crystal; space group; method; remark; result; observed
trigonal BaSi2; -; LDA; doubtful: it includes the strain energy of another functional's geometry; enthalpy of formation -0.4 eV/atom; BaSi2 (Pnma): formation enthalpy -140 kJ/mol, or -0.484 eV/atom (powder, Knudsen effusion vapour pressures)
zinc-blende GaSb; F-43m; CHGNet 0.3.0 (machine-learned potential); -; V/N 30 Å³ per atom; -